First-principles data

ordered GaP0.5Sb0.5 (space group P-4m2, #115), +3% (001) biaxial strain | DFT-r2SCAN (remark: without LO-TO splitting) | ω_max(Γ): 312 1/cm
4H-Ge (space group P63/mmc), +2.4% biaxial strain in the (0001) plane | DFT-PBE (remark: without LO-TO splitting) | ω_max(Γ): 263 1/cm; vs experimental value: unstrained Ge (diamond cubic, Fd-3m): highest zone-centre phonon = 300.5 cm⁻¹ (300 K, micro-Raman spectroscopy)
WZ gallium arsenide | Tersoff (force field) (remark: without LO-TO splitting) | ω_max(Γ): 349 1/cm; vs experimental value: GaAs (P63mc): highest zone-centre phonon = 267 cm⁻¹ (nanostructure, Raman scattering at room temperature)
GeZrO4 (space group P-4m2, #115) | SevenNet-l3i5 (machine-learned potential) (remark: without LO-TO splitting) | ω_max(Γ): 702 1/cm; vs experimental value: GeZrO4 (I41/a): highest zone-centre phonon = 802 cm⁻¹ (powder, Raman spectroscopy)
BiSbSTe2 (space group R3m, #160) | PBE+D3(BJ) (remark: without LO-TO splitting) | ω_max(Γ): 203 1/cm
GeBi4Te7 (space group P-3m1, #164), 4 GPa | GFN1-xTB (tight binding) (remark: without LO-TO splitting) | ω_max(Γ): 203 1/cm
SnGeSiN4 (space group I2_12_12_1, #24) | PET-OMAD-S (machine-learned potential) (remark: without LO-TO splitting) | ω_max(Γ): 866 1/cm
Ti2GeO6 (space group C2) | MACE-MPA-0+D3(BJ) (machine-learned potential) (remark: without LO-TO splitting) | ω_max(Γ): 873 1/cm
Ni6CdAlC2 (space group P4/mmm, #123) | MACE-MPA-0 (machine-learned potential) (remark: without LO-TO splitting) | ω_max(Γ): 563 1/cm
In3Ga2N5 (space group R-3m) | MACE-MPA-0 (machine-learned potential) (remark: without LO-TO splitting) | ω_max(Γ): 518 1/cm
SnSSe (space group P6_3mc, #186), +1.5% (0001) biaxial strain | PET-OMat-S+D3(BJ) (machine-learned potential) (remark: without LO-TO splitting) | ω_max(Γ): 312 1/cm
Sr2ZnH6 (space group I4/mmm, #139) | DFT-PBEsol (remark: without LO-TO splitting) | ω_max(Γ): 1405 1/cm
ZrSnS4, freestanding sheet, in-plane uniaxial ε = +1.6%, ⊥ shortest lattice translation | DFT-PBEsol (remark: without LO-TO splitting) | ω_max(Γ): 343 1/cm
rock-salt TiN (space group Fm-3m), +1.5% uniaxial strain along [111] | DFT-r2SCAN (remark: without LO-TO splitting) | ω_max(Γ): 516 1/cm
HfSSe (space group P3m1, #156), -1.5% (0001) biaxial strain | rev-vdW-DF2 (remark: without LO-TO splitting) | ω_max(Γ): 303 1/cm
NaCl-type silver(I) fluoride | PET-MAD-S 1.6 (machine-learned potential) (remark: without LO-TO splitting) | ω_max(Γ): 202 1/cm; vs experimental value: zone-centre TO phonon = 5.1 THz (NaCl structure)
CoSO4 (cobalt(II) sulfate) (space group Cmcm, #63), 1.5 GPa | DFT-PBE (remark: without LO-TO splitting) | ω_max(Γ): 1145 1/cm
ordered Si0.5Ge0.5 (space group P6_3mc, #186), -4.5% biaxial (11-20) strain at constant perpendicular cell length | Tersoff (force field) (remark: without LO-TO splitting) | ω_max(Γ): 578 1/cm; vs experimental value: Si0.5Ge0.5 (diamond-type random alloy, Fd-3m): highest zone-centre phonon = 490 cm⁻¹ (film, 300 K, Raman scattering)
InGaAsP (space group Pmm2) | DFT (LDA) (remark: without LO-TO splitting) | ω_max(Γ): 329 1/cm
HfO2 (space group P42/nmc), -1% biaxial strain in the (001) plane | DFT-PBEsol (remark: without LO-TO splitting) | ω_max(Γ): 696 1/cm; vs experimental value: unstrained HfO2 (P21/c): highest zone-centre phonon = 773 cm⁻¹ (Raman scattering)
Al2AsP (space group P-4m2) | DFT (LDA) (remark: without LO-TO splitting) | ω_max(Γ): 420 1/cm
LiC (space group Immm, #71), +2% (001) biaxial strain | MACE-MPA-0 (machine-learned potential) (remark: without LO-TO splitting) | ω_max(Γ): 1764 1/cm; vs experimental value: unstrained LiC (Immm): highest zone-centre phonon = 1872 cm⁻¹ (powder, Raman at room temperature)
B2 RuHf (space group Pm-3m, #221) | DFT (LDA) (remark: without LO-TO splitting) | ω_max(Γ): 174 1/cm
theta-tantalum nitride, +1% (0001) biaxial strain | CHGNet 0.3.0 (machine-learned potential) (remark: without LO-TO splitting) | ω_max(Γ): 541 1/cm
SrSnO2 (space group P4mm, #99) | PBEsol+D3(BJ) (remark: doubtful: it relaxed to a cell whose proportions differ from the given one's by over 8%; without LO-TO splitting) | ω_max(Γ): 368 1/cm
MgLu2O4 (space group I4/mmm, #139) | DFT-PBE (remark: doubtful; without LO-TO splitting) | ω_max(Γ): 847 1/cm
Pt2Ga3 (space group P-3m1, #164) | DFT-PBE (remark: without LO-TO splitting) | ω_max(Γ): 209 1/cm
Si2GeSn (space group P3m1), -2% biaxial strain in the (0001) plane | SevenNet-0 (machine-learned potential) (remark: without LO-TO splitting) | ω_max(Γ): 356 1/cm
cuprite (copper(I) oxide), +4.5% biaxial (001) strain at constant perpendicular cell length | DFT-PBE (remark: without LO-TO splitting) | ω_max(Γ): 524 1/cm; vs experimental value: unstrained Cu2O (cuprite, Pn-3m): highest zone-centre phonon = 605 cm⁻¹ (single crystal, infrared reflectance with Kramers-Kronig transformation)
In2PN (space group P-4m2, #115) | PET-OMAD-S (machine-learned potential) (remark: without LO-TO splitting) | ω_max(Γ): 444 1/cm
PbZnTe2 (space group P3m1) | DFT-PBE (remark: without LO-TO splitting) | ω_max(Γ): 170 1/cm
LaRu3Si2 (space group P6/mmm, #191), 12 GPa | CHGNet 0.3.0 (machine-learned potential) (remark: without LO-TO splitting) | ω_max(Γ): 370 1/cm